Simulation summary

[DFT (LDA)] δ-MoC (remark: without LO-TO splitting): highest phonon wavenumber at q = 0 (without LO–TO splitting) = 411 cm^-1
[DFT (r2SCAN)] AlIn2GaAs4 [P-42m] (remark: without LO-TO splitting): highest phonon wavenumber at q = 0 (without LO–TO splitting) = 339 cm^-1
[WC] antifluorite Li2O, biaxially strained by +3.6% in the (110) plane (remark: without LO-TO splitting): highest phonon wavenumber at q = 0 (without LO–TO splitting) = 516 cm^-1; vs measured: unstrained Li2O (antifluorite, Fm-3m): highest zone-centre phonon = 520 cm⁻¹ (powder, Raman spectroscopy)
[PET-OMAD-S+D3(BJ) (machine-learned potential)] Si2GeN4 [P21/m], +2% uniaxial strain along [010] (remark: without LO-TO splitting): highest phonon wavenumber at q = 0 (without LO–TO splitting) = 1001 cm^-1